Calculated properties

PET-OMat-S (machine-learned potential) predicts that AuAg (R-3m) has an arithmetic mean of the Voigt and Reuss shear moduli of 18.52 GPa, a Hill-averaged Young's modulus of 52.57 GPa, a total energy with respect to the I41/amd structure of 24.12 meV per atom, a polycrystalline Poisson's ratio ν (Hill average) of 0.419, a polycrystalline longitudinal elastic wave velocity vl of 3.068 km/s and a polycrystalline shear wave velocity of 1.142 km/s. HISS gives ZrNbCN (Pmma) (+1% biaxial strain parallel to (001)) a DOS near EF (about ±0.2 eV) of 0.168 states/eV per atom. WC gives ReCo3 (P6_3/mmc) (lattice parameters set to ReIr3 values) (remark: doubtful) a DOS near EF (about ±0.2 eV) of 1.218 states/eV per atom. DFT (LDA) gives Ag3CuTl4Te8 (P-4) (remark: doubtful: it includes the strain energy of another functional's geometry) an enthalpy of formation of -0.04 eV/atom. DFT-r2SCAN predicts that Mn2Hg2S3Te (Pmmm) (remark: not the ground state) has a net magnetization of 1.23 μB per atom. M11-L predicts that TaNb3Co4P4 (Pm) (P = 9 GPa) has a DOS near EF (about ±0.4 eV) of 0.637 states/eV per atom. HSE06+D3(BJ) predicts that RhSeSO8 (Cm) (at 8 GPa) has a net magnetization of 0.09 μB per atom. DFT-r2SCAN predicts that SrLa2ZrO6 (R-3) has an enthalpy of formation of -3.61 eV/atom. DFT-HSE06 gives Ga3Al2P4Sb (R3m) (-2.25% biaxial strain in the (11-20) plane, other dimensions held) a calculated band gap of 0.33 eV. In experiments on CdO (Fm-3m), the volume is 12.95 Å³/atom (diffraction). DFT-PBEsol gives CdO (R3m) a cell volume per atom of 16.3 Å³/atom. DFT-r2SCAN predicts that HgSnBi2 (P4/mmm) has a DOS near EF (about ±0.4 eV) of 0.477 states/eV per atom. HISS predicts that AuSi4Sb2 (C2/m) (+2% biaxial strain in the (001) plane, other dimensions held) has a calculated band gap of 0.00 eV. DFT (LDA) predicts that Pt2PdFe3 (P3m1) has a DOS near EF (about ±0.2 eV) of 1.174 states/eV per atom, a spin polarisation near the Fermi level of -61.19 % and a highest spin moment of any atom of 2.863 Bohr magnetons. LAK predicts that BaNbSb2O8 (P-3m1) has a DOS near EF (about ±0.4 eV) of 0.190 states/eV per atom. OFR2 gives L12 PdCu3 (Pm-3m) an enthalpy of formation of -0.09 eV/atom. HSE03 gives Mn2PbAl (P4/mmm) (lattice parameters set to Mn2GaAl values) a DOS near EF (about ±0.2 eV) of 0.355 states/eV per atom, a spin polarisation near the Fermi level of -44.73 % and a highest spin moment of any atom of 3.160 Bohr magnetons.